Calculated properties

GeSbTe3 (P21/m), at 1 GPa | r²SCAN+rVV10 | unit cell dimension a 7.026 angstrom | unit-cell edge length b 4.089 angstrom | c 10.26 angstrom | ρ 6.506 g/cm3 | average nearest-neighbor distance 2.867 angstrom | min. Te–1NN distance 2.759 angstrom
MgPbSnSe3 (P3m1) | GGA-PBEsol | unit cell dimension a 4.133 angstrom | c 10.21 angstrom | ρ 6.459 g/cm3 | average nearest-neighbor distance 2.882 angstrom
NiAl5 (P-3m1) | r²SCAN | unit cell dimension a 2.794 angstrom | c 13.04 angstrom | ρ 3.645 g/cm3 | average nearest-neighbor distance 2.627 angstrom
AlB2N3 (Cmc21), +2% biaxial strain in the (001) plane | r²SCAN | unit cell dimension a 2.778 angstrom | unit-cell edge length b 14.90 angstrom | c 4.314 angstrom | ρ 3.371 g/cm3 | average nearest-neighbor distance 1.624 angstrom | min. B–1NN distance 1.573 angstrom
Ir2Zr2Ca (I4/mmm, no. 139), (001) in-plane biaxial strain of -1.5% | r²SCAN | unit cell dimension a 4.442 angstrom | c 11.20 angstrom | ρ 9.127 g/cm3 | average nearest-neighbor distance 2.782 angstrom | min. Ca–1NN distance 3.394 angstrom | longest Ca–neighbour distance in the first coordination sphere 3.573 angstrom
AlZnY2 (Amm2, no. 38) | r²SCAN | unit cell dimension a 4.390 angstrom | unit-cell edge length b 3.851 angstrom | c 11.44 angstrom | ρ 4.638 g/cm3 | average nearest-neighbor distance 2.879 angstrom
Cu2B2S3Se (C2, no. 5), (001) in-plane biaxial strain of -1% | r²SCAN | unit cell dimension a 10.33 angstrom | unit-cell edge length b 4.963 angstrom | c 5.148 angstrom | ρ 4.624 g/cm3 | average nearest-neighbor distance 2.032 angstrom | min. Cu–1NN distance 2.247 angstrom
TiScO (P4/nmm, no. 129) | r²SCAN | unit cell dimension a 3.158 angstrom | c 7.973 angstrom | ρ 4.545 g/cm3 | average nearest-neighbor distance 2.201 angstrom
AgCNS (C2/c) | GGA-PBEsol | unit cell dimension a 9.179 angstrom | unit-cell edge length b 7.818 angstrom | c 7.799 angstrom | ρ 3.972 g/cm3 | average nearest-neighbor distance 1.524 angstrom | β (conventional cell) 97.36 degrees [experiment: a = 8.774, b = 7.972, c = 8.182 Å (X-ray diffraction, on the paper's own axes), density = 3.746 g/cm³]
HfGe (Fm-3m, no. 225) | r²SCAN | unit cell dimension a 5.417 angstrom | ρ 10.49 g/cm3 | average nearest-neighbor distance 2.708 angstrom | shortest Hf nearest-neighbor distance 2.708 angstrom
MnSr2O3 (Immm, no. 71), +0.5% uniaxial deformation along [010] | r²SCAN | unit cell dimension a 3.572 angstrom | unit-cell edge length b 3.913 angstrom | c 12.67 angstrom | ρ 5.216 g/cm3 | average nearest-neighbor distance 2.142 angstrom | min. O–1NN distance 1.956 angstrom
Al2CoTi2 (I4mm, no. 107) | r²SCAN | unit cell dimension a 2.799 angstrom | c 18.44 angstrom | ρ 4.795 g/cm3 | average nearest-neighbor distance 2.611 angstrom | average bond length from Co to its 12 closest atoms 2.598 angstrom